With DFT-r2SCAN, we obtain for tetragonal Sr2ZrSnO6 (I4/m) (+2.25% (001) biaxial strain, out-of-plane dimension fixed) a mean nearest-neighbour distance of 2.200 angstrom, a d_min(Zr–first shell) of 2.082 angstrom and a maximum distance from Zr to its first-shell neighbors of 2.121 angstrom.

Calculations on rhombohedral V3AsO7 (R3m) with PBE+U yield a magnetic moment of 0.5 μ_B/atom.

Calculations on a sheet of SnSSe (+1.5% biaxial strain in its plane) with DFT-PBE yield an electron effective mass m* of 0.36 m_e.

With HSE06@PBE, we obtain for tetragonal ordered Hf0.75Zr0.25O2 (P-4m2) a computed minimum direct band gap of 6.438 eV.

With HSE06@PBE, we obtain for Rb2Sn2O3 (R-3m) (+1% biaxial strain in the (0001) plane, other dimensions held) a computed minimum direct band gap of 1.934 eV.

Calculations on monoclinic AgBiBr4 (P2/m) (1 GPa) with PBE0@PBE yield a computed minimum direct band gap of 3.252 eV.

When Ti3Rh5 (Pbam) is measured, a = 5.36, b = 10.42, c = 4.08 Å (diffraction, on the paper's own axes). Calculations on orthorhombic Ti3Rh5 (Pbam) with DFT-r2SCAN yield an a-axis lattice constant of 5.374 angstrom, a unit-cell parameter b of 10.42 angstrom, a lattice parameter c of 4.111 angstrom, a density of 9.489 g/cm^3, a mean nearest-neighbour distance of 2.559 angstrom and a d_min(Rh–first shell) of 2.518 angstrom.

With PBE0@PBE, we obtain for trigonal ordered InTe0.25Se0.5S0.25 (P3m1) a computed band-gap energy of 1.2 eV.

Calculations on Sn3SSe5 (P3m1) with DFT-r2SCAN (remark: doubtful: it includes the strain energy of another functional's geometry) yield an enthalpy of formation of -0.4 eV atom⁻¹.

With SevenNet-l3i5 (machine-learned potential), we obtain for tetragonal BaSr2Hf3O9 (P4/mmm) a C44 of 80.89 GPa, a ν_H of 0.251, a v_L (polycrystal) of 6.174 km s⁻¹, a transverse acoustic velocity v_T in polycrystalline form of 3.560 km s⁻¹ and a Debye temperature from elastic constants of 483.6 K.

With SevenNet-l3i5 (machine-learned potential), we obtain for tetragonal ordered Sr0.5Ba0.5HfO3 (P4/mmm) a C44 of 82.31 GPa, a ν_H of 0.249, a v_L (polycrystal) of 6.111 km s⁻¹, a transverse acoustic velocity v_T in polycrystalline form of 3.531 km s⁻¹ and a Debye temperature from elastic constants of 478.3 K.

With DFT-PBEsol, we obtain for Zn5SSe3Te (Imm2) (+3% biaxial strain in the (001) plane) an electron effective mass m* of 0.09 m_e.

Calculations on tetragonal Ba3Ca2Bi3 (P-4m2) with DFT-r2SCAN yield an average DOS within approximately ±0.2 eV of the Fermi level of 0.588 states/eV per atom.

With DFT-PBE, we obtain for In2CO (P-6m2) an average DOS within approximately ±0.2 eV of the Fermi level of 0.134 states/eV per atom.

With PET-OMat-S (machine-learned potential), we obtain for Co2PtNi (Pmmm) a bulk modulus B of 180 GPa.

Calculations on orthorhombic CsYHgSe3 (Cmcm) (biaxial ε_∥ = +1%, (001) plane) with DFT-r2SCAN yield a maximum distance from Hg to its first-shell neighbors of 2.761 angstrom and a perpendicular strain ε_⊥ along the (001) normal of -0.276 %.

Calculations on tetragonal Ba2ZnN2 (I4/mmm) (biaxial ε_∥ = -1%, (100) plane) with PBEsol+D3 (remark: doubtful: the gap is so narrow that the bands may be inverted) yield a reciprocal of the direction-averaged inverse hole effective mass of 0.627 m_e.

With revPBE+D3(BJ), we obtain for rhombohedral MgSnN2 (R3m) (uniaxially strained by +3% along [0001]) an average volume per atom of 14 Å3/atom.

With DFT-r2SCAN, we obtain for cubic Sr2ZrFeO6 (Fm-3m) (remark: doubtful) an average volume per atom of 12 Å3/atom.

Calculations on orthorhombic SnWO5 (Amm2) with DFT-PBE yield an average volume per atom of 14 Å3/atom.

Calculations on NaSn5 (P-421m) with DFT-r2SCAN yield an enthalpy of formation of -0.1 eV atom⁻¹.

Calculations on trigonal CdSnP2 (P3m1) with DFT-PBEsol yield an average volume per atom of 25 Å3/atom.

In experiments on CrSi2 (P6222), the band gap is 0.35 eV. With GW (G0W0@PBE), we obtain for hexagonal CrSi2 a computed band-gap energy of 0.4 eV.

Calculations on ZrTiIr4 (F-43m) with DFT-PBE yield an enthalpy of formation of -0.5 eV atom⁻¹.

Calculations on hexagonal TaReS2Se2 (P-6m2) with MACE-MPA-0 (machine-learned potential) (remark: doubtful: it includes the strain energy of another functional's geometry) yield an enthalpy of formation of -0.5 eV atom⁻¹.

In the lab, CoSe (P63/mmc) at ambient pressure shows a volume of 15.12 Å³/atom (diffraction). With PET-OMat-S (machine-learned potential), we obtain for hexagonal CoSe (P63/mmc) (1.5 GPa) an average volume per atom of 15 Å3/atom.

With vdW-DF-cx, we obtain for cubic Cs2PbGeI6 (Fm-3m) (biaxial ε_∥ = +1%, (001) plane) a reciprocal of the direction-averaged inverse hole effective mass of 0.073 m_e.

Measurements on MnTe (P63/mmc) find an ordered moment of 4.62 μB (for Mn, at 2 K, by neutron diffraction, on a single crystal). With vdW-DF-C09, we obtain for hexagonal MnTe (P63/mmc) (remark: not the ground state) an average DOS within approximately ±0.2 eV of the Fermi level of 0.860 states/eV per atom, a spin polarization ratio near the Fermi energy of -25.38 % and a highest spin magnetic moment among all atomic sites of 3.880 Bohr magnetons.

Calculations on VIrSi (F-43m) with GW (G0W0@PBE) yield a computed minimum direct band gap of 1.676 eV.

Calculations on orthorhombic Fe2Pt3PdNi2 (Pmm2) (uniaxially strained by -2.4% along [001]) with DFT-PBE yield a magnetic moment of 1.2 μ_B/atom.

With DFT-PBEsol, we obtain for rhombohedral ordered Cd0.5Hg0.5S0.5Se0.5 (R3m) (biaxial ε_∥ = -3%, (0001) plane) an average volume per atom of 26 Å3/atom.

With DFT-PBEsol, we obtain for monoclinic AuPTe2O8 (P2) (remark: doubtful) an enthalpy of formation of -1.1 eV atom⁻¹.